Calculated properties

WMo3S8 (Cm) / PET-OMAD-S+D3(BJ) (machine-learned potential) / volume 16 Å3/atom
A15 Nb$_3$Ga / WC / density of states within about 0.2 eV of the Fermi energy 1.558 states/eV per atom
rhombohedral NaBiZr$_2$O$_6$ (R3), at 4 GPa / DFT (LDA) / effective mass of electrons 0.62 m₀
cubic antiperovskite Ca$_3$NP / DFT-PBEsol / shear modulus (VRH average) 56.79 GPa / VRH-averaged elastic modulus E 133.3 GPa / C$_{11}$ 161.1 GPa / C$_{12}$ 21.42 GPa / C$_{44}$ 49.44 GPa
orthorhombic ordered Sn$_{0.125}$Si$_{0.875}$ (Pmm2) / PET-OMAD-S (machine-learned potential) / volume 22 Å3/atom
magnesium monoxide, +1.6% biaxial strain in the (001) plane / DFT-PBEsol / ε(0) 11 [experimental value: unstrained MgO (Fm-3m): static permittivity 9.8 (at 10 GHz)]
cubic RhPtCuAl (F$\bar{4}$3m) / DFT (r2SCAN) / density of states within about 0.2 eV of the Fermi energy 0.591 states/eV per atom / mean Fermi speed 4.502 10⁵ m/s
trigonal TaNBr (P$\bar{3}$m1) / PBE+D3(BJ) / volume 17 Å3/atom
hexagonal-diamond Ge (P63/mmc) / PET-OMAD-S (machine-learned potential) (remark: without LO-TO splitting) / ω$_{max}$(Γ) 285 cm-1 [experimental value: highest zone-centre phonon 299 cm⁻¹ (4-layer polytype, powder, Raman)]
monoclinic RuCo$_3$NiSi$_{10}$ (Cm), at 12 GPa / r2SCAN+rVV10 / density of states within about 0.4 eV of the Fermi energy 0.300 states/eV per atom
orthorhombic ordered Sn$_{0.5}$Ge$_{0.25}$Si$_{0.25}$O$_2$ (Pmmm) / MACE-MPA-0 (machine-learned potential) (remark: without LO-TO splitting) / ω$_{max}$(Γ) 855 cm-1
rhombohedral GaAl$_6$As$_5$Sb$_2$ (R3m), -1.6% biaxial strain in the (0001) plane / DFT-PBEsol / a-axis lattice constant 4.048 Å / unit-cell edge length c 71.22 Å / crystal density 4.188 g/cm3 / average nearest-neighbor distance ⟨d$_{NN}$⟩ 2.478 Å / shortest center-to-vertex distance in the Al coordination polyhedron 2.457 Å / longest Al–X distance (X = first-shell neighbor) 2.651 Å
CoSi (Fm-3m) / WC (remark: doubtful: it includes the strain energy of another functional's geometry) / E$_{form}$ 0.0 eV per atom [experimental value: CoSi (P213): formation enthalpy -95 kJ/mol (give or take 0.021, at 298 K, by Knudsen effusion mass spectrometry)]
rhombohedral NaAgClBr (R3m) / PET-MAD-S 1.6 (machine-learned potential) (remark: without LO-TO splitting) / ω$_{max}$(Γ) 176 cm-1
monoclinic YScSi$_2$O$_7$ (C2), +1.6% biaxial strain in the (100) plane, other dimensions held / HSEsol / calculated bandgap energy 6.5 eV
trigonal Si$_2$CGe (P3m1), -3.6% uniaxial strain along [0001], other dimensions held / DFT-PBEsol (remark: without LO-TO splitting) / ω$_{max}$(Γ) 759 cm-1
monoclinic CoPd$_3$GeSi$_3$ (Pm), +1% biaxial strain in the (001) plane / DFT-PBE / volume 15 Å3/atom
trigonal Al$_3$Pd$_2$ (P$\bar{3}$m1), on the lattice of Al3Ni2 / WC / density of states within about 0.2 eV of the Fermi energy 0.206 states/eV per atom
orthorhombic ordered Mg$_{0.75}$Zn$_{0.25}$O (Pmm2), +0.75% biaxial strain in the (010) plane / PET-OMat-S (machine-learned potential) / E$_{strained}$ − E$_{unstrained}$ 0.898 meV atom⁻¹ / mean biaxial stress (tension positive) 1.635 GPa
gamma-trisilicon tetranitride (Fd$\bar{3}$m) / DFT-PBEsol / E$_{form}$ -1.2 eV per atom [experimental value: formation enthalpy -776 kJ/mol (powder, oxide melt drop solution calorimetry)]
orthorhombic Sr$_4$VCr$_6$O$_{16}$ (Imm2) / PBE+U / a-axis lattice constant 9.300 Å / unit cell dimension b 9.693 Å / unit-cell edge length c 10.45 Å
anti-CdCl2-type dicesium oxide, +2.4% biaxial strain in the (0001) plane, other dimensions held / r2SCAN+D3(BJ) (remark: without LO-TO splitting) / ω$_{max}$(Γ) 266 cm-1
tetragonal ordered Hf$_{0.25}$Ti$_{0.25}$Zr$_{0.5}$O$_2$ (P$\bar{4}$2m), +3% uniaxial strain along [001] / DFT-PBE / E$_{strained}$ − E$_{unstrained}$ 6.768 meV atom⁻¹ / uniaxial normal stress (compression negative) 5.973 GPa
monoclinic ordered WSe$_{1.5}$S$_{0.5}$ (Cm) / r2SCAN+D3(BJ) / shortest center-to-vertex distance in the W coordination polyhedron 2.403 Å / longest W–X distance (X = first-shell neighbor) 2.534 Å
cubic ordered AlAs$_{0.75}$P$_{0.25}$ (P$\bar{4}$3m) / DFT-PBEsol / hole effective mass m$_h$* harmonically averaged over directions 0.254 m₀ / shear modulus (VRH average) 41.13 GPa / VRH-averaged elastic modulus E 104.5 GPa / C$_{11}$ 113.0 GPa / C$_{12}$ 57.20 GPa
hexagonal silicon(IV) oxide (P6$_4$22), -2.4% biaxial strain in the (0001) plane, other dimensions held / DFT-PBE (remark: doubtful) / hole effective mass m$_h$* harmonically averaged over directions 2.256 m₀
trigonal In$_3$AlGa$_2$As$_6$ (P31m) / PET-OMAD-S (machine-learned potential) / volume 25 Å3/atom
trigonal diyttrium dioxide sulfide / DFT-PBE (remark: without LO-TO splitting) / ω$_{max}$(Γ) 451 cm-1
trigonal ZrTa$_2$C$_3$ (P$\bar{3}$m1) / DFT (r2SCAN) (remark: doubtful: it includes the strain energy of another functional's geometry) / E$_{form}$ -0.9 eV per atom
Ba2ZrTiO6 (P4/mmm) / DFT (LDA) / calculated bandgap energy 2.1 eV [experimental value: Ba2ZrTiO6 (alloy, Pm-3m): band gap 3.3 eV (diffuse reflectance)]
tetragonal scandium(III) phosphate (I$\bar{4}$) / revPBE+D3(BJ)-ATM / calculated E$_g$ (direct) 5.425 eV
hexagonal ZrNi$_6$Si$_6$ (P6/mmm), +0.75% uniaxial strain along [0001] / DFT (r2SCAN) / strain averaged over the two transverse directions -0.200 %